DFT results

When trigonal K₂Ni₄O₇ (P3̄1m, No. 162) is calculated with r2SCAN meta-GGA, the net spin moment is 0.00 μB/atom.

We ran DFT (PBE) on MnP-type nickel monosilicide (ε_biax = -1.5% in the (100) plane) and found that its lattice parameter a is 5.256 Å, its b lattice parameter is 3.300 Å, its lattice parameter c is 5.538 Å, its mass density is 6.000 g/cm³, its average distance from each atom to its closest neighbor is 2.284 Å and its shortest center-to-vertex distance in the Ni coordination polyhedron is 2.284 Å. In the lab, NiSi (Pnma) shows a = 5.186, b = 3.331, c = 5.625 Å (powder X-ray diffraction, on the paper's own axes). In the lab, unstrained NiSi (orthorhombic, Pnma) shows a density of 5.92 g/cm³ (theoretical density).